Simulation summary

Compound & Space group & Method & Atomic volume [Å^3/atom] & measured \\
\hline
RuRhGaGe$_{2}$ & Pcca & r2SCAN & 15.2 & - \\
LiMnCr3S6 & C2 & r2SCAN & 17.2 & - \\
iron(III) fluoride & Cmmm & r²SCAN+U & 15.5 & FeF3 (R-3c): volume = 12.98 Å³/atom (diffraction) \\
LiRhSi$_{2}$O$_{6}$ & C2/c & r²SCAN+rVV10 & 10.3 & - \\